Calculated properties

AuAsTe (Cm) by r²SCAN+D3(BJ) (remark: without LO-TO splitting) → highest Γ-point phonon frequency 219 1/cm
SrHOI (P6_3mc) by r2SCAN (remark: without LO-TO splitting) → highest Γ-point phonon frequency 3718 1/cm
LaYCo (Immm), uniaxially strained by -0.8% along [100] by r2SCAN (remark: without LO-TO splitting) → highest Γ-point phonon frequency 179 1/cm
Zr3GeO8 (I-42m), -2% isotropic strain within the (110) plane by r2SCAN (remark: without LO-TO splitting) → highest Γ-point phonon frequency 783 1/cm
Cs3KAu2P2 (Pm) by r²SCAN+D3(BJ)-ATM (remark: without LO-TO splitting) → highest Γ-point phonon frequency 306 1/cm
Sn3Ge5 (P-4m2), -0.75% biaxial strain in the (110) plane by PET-MAD-S 1.6 (machine-learned potential) (remark: without LO-TO splitting) → highest Γ-point phonon frequency 253 1/cm
BaInO6I (P312) by r2SCAN (remark: without LO-TO splitting) → highest Γ-point phonon frequency 694 1/cm
RbIrTe2 (P63/mmc) by r2SCAN (remark: without LO-TO splitting) → highest Γ-point phonon frequency 175 1/cm
SnGeSe4 (C2), -3% axial strain along [100] at fixed cross-section by HSE06 (remark: without LO-TO splitting) → highest Γ-point phonon frequency 293 1/cm
rock-salt zinc(II) selenide by PBEsol (remark: without LO-TO splitting) → highest Γ-point phonon frequency 82 1/cm [lab value: ZnSe (zinc blende, F-43m): highest zone-centre phonon 205 cm⁻¹ (powder, 300 K, Raman scattering)]
RbNaMg2As2 (P4mm) by r²SCAN+D4 (remark: without LO-TO splitting) → highest Γ-point phonon frequency 306 1/cm
NiAs-type MgTe (P63/mmc) by PBEsol (remark: without LO-TO splitting) → highest Γ-point phonon frequency 306 1/cm
CaAg2AlS4 (I-42m) by SevenNet-0 (machine-learned potential) (remark: without LO-TO splitting) → highest Γ-point phonon frequency 401 1/cm
Pb2Sn2Se2STe (Cm), +3% biaxial strain in the (001) plane by PET-OMat-S (machine-learned potential) (remark: without LO-TO splitting) → highest Γ-point phonon frequency 166 1/cm
TaMo6 (R-3m), -2% isotropic strain within the (0001) plane by r2SCAN (remark: without LO-TO splitting) → highest Γ-point phonon frequency 243 1/cm
Li2TlAsI6 (R-3) by r2SCAN (remark: without LO-TO splitting) → highest Γ-point phonon frequency 236 1/cm
Ru5IrNi3 (P31m) by r2SCAN (remark: without LO-TO splitting) → highest Γ-point phonon frequency 257 1/cm
Ta2Ni2Sn (Cmmm) by HSE06 (remark: without LO-TO splitting) → highest Γ-point phonon frequency 298 1/cm
Au3NbTe4 (P-43m) by r2SCAN (remark: without LO-TO splitting) → highest Γ-point phonon frequency 226 1/cm
NbNi2 (P6/mmm), at 12 GPa by PET-OMAD-S (machine-learned potential) (remark: without LO-TO splitting) → highest Γ-point phonon frequency 305 1/cm
Sr2HgMoO6 (I4/m) by r²SCAN+D3(BJ) (remark: without LO-TO splitting) → highest Γ-point phonon frequency 794 1/cm
Cd2La2CuAgP4 (Cm) by MACE-MPA-0 (machine-learned potential) (remark: without LO-TO splitting) → highest Γ-point phonon frequency 289 1/cm
RbKMgH4 (I4mm), at 20 GPa by PBEsol+D4 (remark: without LO-TO splitting) → highest Γ-point phonon frequency 1859 1/cm
MgMoN2 (P6_3/mmc) by r²SCAN+D3(BJ) (remark: without LO-TO splitting) → highest Γ-point phonon frequency 804 1/cm